Simulation summary

monoclinic Ti₆CP₅ [No. 10]
functional: SevenNet-l3i5 (machine-learned potential)
volume: 14.6 Å³ per atom

m-HfO₂, applied [001]–[010] shear of +5.4%
functional: PBE0@PBE
calculated band gap: 6.65 eV
expt.: unstrained HfO2 (P21/c): band gap 5.9 eV

rhombohedral Sc₂YInO₆ (scandium yttrium indium oxide) [No. 146], (0001) plane strained biaxially by +0.5%
functional: GLLB-SC
mean electron effective mass: 0.56 electron masses

nickeline (NiAs) [No. 194]
functional: PBE
remark: without LO-TO splitting
highest zone-center phonon frequency: 283 cm⁻¹

hexagonal CrVS₄ (chromium vanadium sulfide) [No. 187], (0001) plane strained biaxially by +1.5%
functional: LDA (VWN)
net magnetic moment: 0.00 μB per atom

tetragonal Cu₄GaAsO₈ [No. 119]
functional: PBEsol
volume: 11.0 Å³ per atom

WMo2S6 [Cm], +1.5% biaxial strain in the (001) plane
functional: vdW-DF2
remark: doubtful
mean electron effective mass: 0.63 electron masses

defect chalcopyrite CdGa2Se4 [I-4]
functional: PBE
lowest optical phonon at the zone centre (negative if imaginary): 62.53 cm⁻¹
mean electronic relative permittivity: 7.441
long-wavelength refractive index (mean over directions): 2.728
expt.: electronic permittivity 6.2 (along c)

TmFe2In [Fm-3m]
functional: PBEsol
remark: without LO-TO splitting
highest zone-center phonon frequency: 190 cm⁻¹

orthorhombic tridymite (SiO₂) [No. 20]
functional: HSE06@PBE
calculated smallest direct gap: 7.364 eV
expt.: SiO2 (P42/mnm): optical gap 8.75 eV (single crystal, 290 K, optical absorption threshold)

Zn2SSe [P-4m2], -1.5% uniaxial strain along [100]
functional: Stillinger-Weber (force field)
lowest optical phonon at the zone centre (negative if imaginary): 137.5 cm⁻¹

trigonal PtIrAl intermetallic [No. 156]
functional: r2SCAN+rVV10
density of states within about 0.2 eV of the Fermi level: 0.345 states/eV per atom
mean Fermi velocity: 7.574 10⁵ m/s

Al4InN5 [R-3m]
functional: r2SCAN
hole mass (harmonic mean over directions): 0.647 m_e

Co3Pt2Cu3Al8 [Pmm2], +1.2% biaxial strain in the (001) plane
functional: PBEsol
volume: 12.7 Å³ per atom

trigonal ordered GaSe₀.₇₅S₀.₂₅ [No. 156]
functional: GW (G0W0 from PBE)
calculated smallest direct gap: 1.789 eV

trigonal In₂Ga₂SSe₃ [No. 156], under 0.5 GPa pressure
functional: r2SCAN+D3(BJ)
change in volume: -1.703 %

CdI₂ (cadmium iodide), isolated sheet, in-plane εxx = εyy = -3%
functional: PBEsol
ionization potential: 6.01 eV

willemite-II Si₃N₄
functional: MS2
volume: 9.5 Å³ per atom
expt.: Si3N4 (P63/m): volume 10.39 Å³/atom (200 K, diffraction)

tetragonal SnZn₂PSb [No. 99]
functional: PBE
density: 5.299 g/cm³
mean distance to the nearest neighbour: 2.723 Å
lattice constant a: 4.093 Å
lattice constant c: 7.526 Å
mean distance from the Sn site to its 5 nearest neighbours: 3.063 Å

cubic PtFe intermetallic [No. 221], at the lattice parameters of CoFe
functional: PBEsol
net magnetic moment: 1.19 μB per atom
expt.: unstrained PtFe (P4/mmm): saturation moment per atom 1.7 μB (magnetization)

rhombohedral LaOF
functional: PET-OMAD-S+D3(BJ) (machine-learned potential)
shear modulus (Hill average): 84.90 GPa
Young's modulus (Hill average): 205.8 GPa
elastic constant C11: 262.6 GPa
elastic constant C12: 4.87 GPa
elastic constant C13: 87.53 GPa
elastic constant C33: 188.5 GPa

anatase-type ZrO₂ [No. 141]
functional: PBEsol
density: 4.796 g/cm³
mean distance to the nearest neighbour: 2.067 Å
lattice constant a: 4.001 Å
lattice constant c: 10.66 Å
mean distance from the Zr site to its 6 nearest neighbours: 2.093 Å
expt.: ZrO2 (phase not stated): density 5.76 g/cm³

monoclinic Cd₂AsPTe₆ [No. 8], uniaxial strain ε = -1.5% along [010]
functional: PBE+D3(BJ)
longest distance from Te to its first shell of neighbours: 2.576 Å

monoclinic ordered W₀.₅Mo₀.₅O₃ [No. 6], (001) plane strained biaxially by -1%
functional: rev-vdW-DF2
energy relative to the unstrained cell: 2.579 meV/atom
mean in-plane stress, positive in tension: -3.196 GPa

monoclinic AlGa₂N₃ (aluminum gallium nitride) [No. 8]
functional: PBEsol
mean distance from the Al site to its 4 nearest neighbours: 1.903 Å

monoclinic ordered Sn₀.₅Ge₀.₅O₂ [No. 14], (001) plane strained biaxially by +0.5%
functional: revPBE+D3
mean electron effective mass: 0.17 electron masses

monoclinic YInAlN₃ (yttrium indium aluminum nitride) [No. 12]
functional: PBEsol
calculated smallest direct gap: 1.827 eV

ZrTaC2 [Pmm2], -2.25% biaxial strain in the (001) plane
functional: PBEsol
density of states within about 0.4 eV of the Fermi level: 0.272 states/eV per atom
mean in-plane stress, positive in tension: -15.11 GPa

In₂SbI, isolated sheet
functional: r2SCAN
calculated smallest direct gap: 1.468 eV

hexagonal ZnSiN₂ [No. 187]
functional: r2SCAN+rVV10
density of states at the Fermi level: 0.251 states/eV per atom
mean Fermi velocity: 5.416 10⁵ m/s

tetragonal ordered Ge₂.₅Si₀.₅N₄ [No. 82]
functional: PBEsol
elastic constant C33: 287.4 GPa
elastic constant C44: 156.9 GPa
Poisson's ratio (Hill average): 0.277
Vickers hardness (empirical estimate): 16.07 GPa
longitudinal speed of sound in a polycrystal: 7.976 km/s
transverse speed of sound in a polycrystal: 4.429 km/s

cubic SrSnO3 [Pm-3m]
functional: PET-MAD-S 1.6+D3(BJ) (machine-learned potential)
volume: 13.3 Å³ per atom
expt.: SrSnO3 (Pnma): volume 13.07 Å³/atom (diffraction)